Simulation summary

[r²SCAN+rVV10] 2H ε-gallium selenide: C11 = 104 GPa, C12 = 28.0 GPa, C13 = 10.3 GPa, C33 = 32.3 GPa, C44 = 9.1 GPa; vs observed: C11 = 105 GPa (ε, single crystal, Brillouin scattering), C12 = 32.5 GPa (Brillouin scattering by Chiang et al.), C13 = 12 GPa (295 K, ultrasound), C33 = 34 GPa (295 K, ultrasound), C44 = 10.4 GPa (Brillouin scattering by Chiang et al.)
[r2SCAN meta-GGA] Pd2Se (C2/c): C11 = 172 GPa, C12 = 107 GPa, C13 = 126 GPa, C22 = 165 GPa, C23 = 109 GPa, C33 = 197 GPa
[r²SCAN+rVV10] orthorhombic sulfur (P2₁2₁2₁, no. 19): C44 = 10.9 GPa, C55 = 8.3 GPa, C66 = 7.0 GPa
[r2SCAN meta-GGA] triclinic Mo₃Cu₂Se₄ (P1̄, no. 2): C44 = 25.4 GPa, C55 = 22.3 GPa, C66 = 15.9 GPa, C14 = 5.5 GPa, C15 = 7.0 GPa, C16 = 4.3 GPa
[r2SCAN meta-GGA] orthorhombic OsLuB₂ (Pnma, no. 62): C11 = 397 GPa, C12 = 90.9 GPa, C13 = 146 GPa, C22 = 458 GPa, C23 = 176 GPa, C33 = 397 GPa
[r2SCAN meta-GGA] tetragonal Ga₂CuRh₄Mg (P4/mmm, no. 123): C11 = 327 GPa, C12 = 105 GPa, C13 = 147 GPa, C33 = 284 GPa, C44 = 110 GPa, C66 = 66.4 GPa
[r2SCAN meta-GGA] monoclinic TbHP₄O₁₂ (P2₁/c, no. 14): C11 = 106 GPa, C12 = 12.0 GPa, C13 = 26.2 GPa, C22 = 72.1 GPa, C23 = 15.5 GPa, C33 = 65.6 GPa
[r2SCAN meta-GGA] monoclinic Sb₃O₄F (P2₁/c, no. 14): C44 = 19.9 GPa, C55 = 13.4 GPa, C66 = 16.4 GPa, C15 = -3.9 GPa, C25 = -2.6 GPa, C35 = -6.2 GPa
[r2SCAN meta-GGA] rhombohedral Ti₂CN (R3̄m, no. 166): C11 = 559 GPa, C12 = 140 GPa, C13 = 146 GPa, C33 = 548 GPa, C44 = 210 GPa, C14 = 4.0 GPa
[r2SCAN meta-GGA] monoclinic GaAu₂La₈ (C2/m, no. 12): C11 = 64.6 GPa, C12 = 17.7 GPa, C13 = 25.8 GPa, C22 = 57.9 GPa, C23 = 31.5 GPa, C33 = 51.7 GPa
[r2SCAN meta-GGA] orthorhombic PdMo₅Nb₆ (Immm, no. 71): C44 = 64.9 GPa, C55 = 126 GPa, C66 = 67.7 GPa
[r2SCAN meta-GGA] Ca3Sn2O7 (Cmc21): C11 = 240 GPa, C12 = 103 GPa, C13 = 105 GPa, C22 = 217 GPa, C23 = 104 GPa, C33 = 242 GPa
[r²SCAN+U] triclinic MnMgB₂O₅ (P1̄, no. 2): C44 = 62.7 GPa, C55 = 45.2 GPa, C66 = 48.6 GPa, C14 = -3.7 GPa, C15 = 9.7 GPa, C16 = -7.1 GPa
[r2SCAN meta-GGA] orthorhombic Al₄CrHf (Pmma, no. 51): C11 = 148 GPa, C12 = 74.2 GPa, C13 = 70.8 GPa, C22 = 167 GPa, C23 = 61.8 GPa, C33 = 215 GPa
[r2SCAN meta-GGA] triclinic LaBaF₆ (P1̄, no. 2): C44 = 17.0 GPa, C55 = 13.9 GPa, C66 = 31.8 GPa, C14 = 0.5 GPa, C15 = 3.1 GPa, C16 = 8.4 GPa
[r2SCAN meta-GGA] YSc2Ni4Ge4 (Immm): C44 = 79.7 GPa, C55 = 80.9 GPa, C66 = 92.8 GPa
[r2SCAN meta-GGA] orthorhombic beryllium aluminate (Pnma, no. 62): C44 = 149 GPa, C55 = 155 GPa, C66 = 148 GPa
[r2SCAN meta-GGA] orthorhombic AlMgGe (Pnma, no. 62): C44 = 18.1 GPa, C55 = 40.9 GPa, C66 = 36.1 GPa
[r2SCAN meta-GGA] monoclinic Sc₈C₂O (C2/m, no. 12): C11 = 168 GPa, C12 = 58.9 GPa, C13 = 41.5 GPa, C22 = 170 GPa, C23 = 46.6 GPa, C33 = 169 GPa
[r2SCAN meta-GGA] tetragonal TiZr₂O₆ (P4₂/mnm, no. 136): C11 = 273 GPa, C12 = 187 GPa, C13 = 154 GPa, C33 = 478 GPa, C44 = 103 GPa, C66 = 210 GPa
[r²SCAN+rVV10] monoclinic La₅BaSb₆ (C2/m, no. 12): C46 = 18.1 GPa
[r²SCAN+rVV10] monoclinic TlLiCl₄ (C2/m, no. 12): C46 = -2.7 GPa
[r2SCAN meta-GGA] hexagonal GaFeDy₃Se₇ (P6₃, no. 173): C11 = 92.1 GPa, C12 = 37.9 GPa, C13 = 38.9 GPa, C33 = 95.3 GPa, C44 = 29.2 GPa
[r2SCAN meta-GGA] trigonal ordered W₀.₇₅Mo₀.₂₅Fe₂ (P3m1, no. 156): C11 = 385 GPa, C12 = 141 GPa, C13 = 133 GPa, C33 = 394 GPa, C44 = 106 GPa, C14 = -0.9 GPa
[r2SCAN meta-GGA] tetragonal AlIr₄Sr₂Ge₃ (P4̄m2, no. 115): C11 = 205 GPa, C12 = 94.3 GPa, C13 = 107 GPa, C33 = 183 GPa, C44 = 57.0 GPa, C66 = 64.4 GPa
[r2SCAN meta-GGA] InTaS2 (P-6m2): C11 = 156 GPa, C12 = 46.0 GPa, C13 = 3.4 GPa, C33 = 116 GPa, C44 = 12.4 GPa
[r2SCAN meta-GGA] tetragonal SnZn₄Au₃La₂ (P4̄m2, no. 115): C11 = 107 GPa, C12 = 73.3 GPa, C13 = 84.5 GPa, C33 = 114 GPa, C44 = 31.7 GPa, C66 = 12.9 GPa
[r2SCAN meta-GGA] monoclinic Zr₂Hf₃N₄ (C2/m, no. 12): C46 = 2.6 GPa
[r2SCAN meta-GGA] PdNb2O6 (C2/c): C44 = 62.4 GPa, C55 = 72.8 GPa, C66 = 13.7 GPa, C15 = 10.9 GPa, C25 = -4.5 GPa, C35 = 17.6 GPa
[r²SCAN+U] trigonal CrErTeO₆ (P3̄1c, no. 163): C11 = 317 GPa, C12 = 136 GPa, C13 = 113 GPa, C33 = 208 GPa, C44 = 96.8 GPa, C15 = 22.6 GPa
[r²SCAN+U] monoclinic HfCrCa₂O₆ (P2₁/c, no. 14): C11 = 297 GPa, C12 = 139 GPa, C13 = 104 GPa, C22 = 316 GPa, C23 = 99.3 GPa, C33 = 351 GPa
[r²SCAN+rVV10] C14H18CuN4O14 (P-1): C44 = 14.7 GPa, C55 = 7.2 GPa, C66 = 5.5 GPa, C14 = 0.4 GPa, C15 = 0.5 GPa, C16 = 3.5 GPa